Lu2SCl4 in P-1 by DFT-r2SCAN => volume per atom 28.6 Å³ per atom
LiSmSi in P4/nmm, #129 by r²SCAN+rVV10 => volume per atom 20.7 Å³ per atom
Cs15NaPd8I16Cl32 in Cm, #8 by HSEsol => volume per atom 32.6 Å³ per atom
Ni12In6TaTe12 in P21/m, #11 by r²SCAN+rVV10 => volume per atom 20.4 Å³ per atom
Pt2Hf8N7 in R3m, #160 by DFT-r2SCAN => volume per atom 12.8 Å³ per atom
Sb2P3N7 in P-421m, #113 by r²SCAN+rVV10 => volume per atom 11.7 Å³ per atom
IrSi2 in P4/mbm, #127 by DFT-r2SCAN => volume per atom 15.0 Å³ per atom
Hg8Cd7PdO16 in P21/c, #14, treated as non-magnetic by DFT-HSE06 => volume per atom 16.5 Å³ per atom
KNaPtSiTe4 in I4/mcm, #140 by r²SCAN+rVV10 => volume per atom 29.4 Å³ per atom
Cs2PbC14Bi6 in Pm, #6 by r²SCAN+rVV10 => volume per atom 23.2 Å³ per atom
Cd2SnGeN4 in I-4 by r²SCAN+rVV10 => volume per atom 14.2 Å³ per atom
Mn7Ni8Al5 in R3m, #160 by DFT-r2SCAN => volume per atom 12.3 Å³ per atom
CaSiTeO6 in P312, #149 by r²SCAN+rVV10 => volume per atom 11.7 Å³ per atom
SnGeSe2 in R3m, #160 by r²SCAN+rVV10 => volume per atom 25.1 Å³ per atom
ScPt8 in I4/mmm, #139 by DFT-r2SCAN => volume per atom 15.5 Å³ per atom
KCu3Ni3Sc(P2O7)4 in P2, #3 by r²SCAN+U => volume per atom 11.0 Å³ per atom
Hg3GeP2Se2 in P-4m2, #115 by DFT-r2SCAN => volume per atom 25.8 Å³ per atom
Ca2PtO4 in P-62m by DFT-r2SCAN => volume per atom 12.2 Å³ per atom
LiVW3S8 in P63/mmc, #194 by DFT-r2SCAN => volume per atom 18.1 Å³ per atom
MgMo5Zn4Al10 in I4/m, #87 by DFT-r2SCAN => volume per atom 14.8 Å³ per atom
LiMgPtGa in P-3m1, #164 by DFT-PBEsol => volume per atom 16.4 Å³ per atom
Ba3Y2Si3O12 in Ia-3d, #230 by DFT-r2SCAN => volume per atom 14.4 Å³ per atom
Cs2Li2HfS4 in P42/mcm, #132 by DFT-r2SCAN => volume per atom 28.8 Å³ per atom
V2O5 (vanadium pentoxide) in P1, #1 by r²SCAN+rVV10 => volume per atom 11.6 Å³ per atom [experimental value: V2O5 (Pmmn): volume = 12.80 Å³/atom (292 K, diffraction)]